Simulation summary

As measured, BiSCl (Pnma) has a volume of 25.79 Å³/atom (diffraction). Within optB86b-vdW, BiSCl (Pnma) is found to have a V/N of 27.4 Å³/atom.

Measurements on Cu2Se (F-43m) find a volume of 16.60 Å³/atom (diffraction). Within r2SCAN meta-GGA, copper(I) selenide (Cu₂Se) (No. 96) is found to have a V/N of 16.4 Å³/atom.

Within r2SCAN meta-GGA, Pt₂B (platinum boride) (No. 58) is found to have a V/N of 13.1 Å³/atom.

Within DFT (PBEsol), LiScIrGe (F-43m) is found to have a V/N of 14.8 Å³/atom.

Within r2SCAN meta-GGA, LaAc3Sb2 (P-4m2) is found to have a V/N of 37.1 Å³/atom.

Pb₃Ta₄O₁₃ (lead tantalum oxide) (No. 160) was studied in HSE06 hybrid DFT, where its V/N equals 14.8 Å³/atom.

Within r2SCAN+rVV10, Cs₄Te₂Se₃S (No. 1) is found to have a V/N of 37.8 Å³/atom.

FeTiS (F-43m) was studied in HSE06 hybrid DFT, where its V/N equals 12.7 Å³/atom.

Within r2SCAN meta-GGA, SrPt4Si4 (I422) is found to have a V/N of 18.4 Å³/atom.

As measured, AuI (P42/ncm) has a volume of 32.48 Å³/atom (diffraction). gold(I) iodide (AuI) (No. 187) was studied in r2SCAN meta-GGA, where its V/N equals 40.2 Å³/atom.

CsNa₂As (cesium sodium arsenide) (No. 225) was studied in r2SCAN+rVV10, where its V/N equals 28.0 Å³/atom.

HfNbMo4 (F-43m) was studied in r2SCAN meta-GGA, where its V/N equals 17.5 Å³/atom.

Within r2SCAN meta-GGA, La₃Pt₂Si (lanthanum platinum silicide) (No. 63) is found to have a V/N of 25.9 Å³/atom.

Within r2SCAN+rVV10, Li₂BeSe₂ (lithium beryllium selenide) (No. 122) is found to have a V/N of 16.7 Å³/atom.

KScSe2 (R-3m) was studied in r2SCAN+rVV10, where its V/N equals 25.7 Å³/atom.

When NaSbF6 (Fm-3m) is measured, the volume is 17.13 Å³/atom (diffraction). NaSbF6 (R-3) was studied in r2SCAN meta-GGA, where its V/N equals 15.2 Å³/atom.